compound & space group & system & method & remark & result & experimental value \\
\hline
monoclinic FeAsO4 & P21/c & Ni substituting for Fe, 1 in 8 & AM05 & not the ground state; doubtful: a missing or small moment may come from starting with too little spin, or none & net spin moment of the cell 36 μB & - \\
Sn$_{5}$S$_{8}$Se$_{2}$ & P$\bar{3}$m1 & Bi$_{\mathrm{Sn}}$ (site 1 of 3), 1 out of 15 & LAK & doubtful & calculated widest gap near the Fermi level 1.135 eV & undoped SnS1.6Se0.4 (alloy, P-3m1): optical gap 1.9 eV (300 K, piezoreflectance) \\
NaCoF$_{3}$ & Pnma & (001) surface plane, film 10.7 angstroms in thickness & HSE & not the ground state & electron affinity 2.1 eV & - \\
In$_{4}$PAs$_{3}$ & Pmn2$_{1}$ & (100) surface plane, film 10.7 angstroms in thickness & PBEsol+D3 & doubtful: it includes the strain energy of another functional's geometry & surface energy 0.7 J/m2 & - \\